r2SCAN run on SmBiO3 (C2/m) finished: atomic volume = 15 Å^3/atom
r2SCAN run on Al2TeO6 (Pnnm) finished: atomic volume = 10 Å^3/atom
r2SCAN run on ScTi2Ir3 (P4/mmm) finished: atomic volume = 16 Å^3/atom
r2SCAN run on Rb2Zn2TeO6 (C2/m) finished: atomic volume = 15 Å^3/atom
r2SCAN run on Nb3V3Rh2 (Pmm2) finished: atomic volume = 15 Å^3/atom
r2SCAN run on Y2Rh3GaSi4 (P-4m2) finished: atomic volume = 17 Å^3/atom
r2SCAN run on BaMgPt2Zn (I-4m2) finished: atomic volume = 22 Å^3/atom
r2SCAN run on NbNiGa (P63/mmc) finished: atomic volume = 14 Å^3/atom
r2SCAN+U run on K2FeNp3O12 (P-1) finished: atomic volume = 18 Å^3/atom
r2SCAN+rVV10 run on CsAgCdBr4 (P21/m) finished: atomic volume = 33 Å^3/atom
r2SCAN run on SrLa14Mg (P4/mmm) finished: atomic volume = 37 Å^3/atom
r2SCAN run on Sr3Ga3Ge2 (Cmcm) finished: atomic volume = 26 Å^3/atom
r2SCAN+rVV10 run on Ba2AlSbAs (P21/m) finished: atomic volume = 35 Å^3/atom
r2SCAN run on MgNi3Si2 (P6/mmm) finished: atomic volume = 13 Å^3/atom
r2SCAN+rVV10 run on K3Na2InBr6 (C2/m) finished: atomic volume = 32 Å^3/atom
r2SCAN+rVV10 run on C14H8Mn2MoN12 (P-1) finished: atomic volume = 13 Å^3/atom
r2SCAN run on TaFe4Al (F-43m) finished: atomic volume = 13 Å^3/atom
r2SCAN+rVV10 run on C16H12Cl2N2S3 (C2/c) finished: atomic volume = 12 Å^3/atom
r2SCAN run on Ti3Au4 (I4/mmm) finished: atomic volume = 17 Å^3/atom
r2SCAN run on Y2NbRu5Si2 (P4/mbm) finished: atomic volume = 16 Å^3/atom
r2SCAN+rVV10 run on Tl3TcBr7 (Cm) finished: atomic volume = 33 Å^3/atom
r2SCAN+rVV10 run on C22H26CdN8O6 (P-1) finished: atomic volume = 9 Å^3/atom
r2SCAN run on Rh3IrB3 (R-3) finished: atomic volume = 11 Å^3/atom
r2SCAN+rVV10 run on C4H3BrClN3 (P21/c) finished: atomic volume = 13 Å^3/atom [experiment: volume 13.74 Å³/atom (293 K, diffraction)]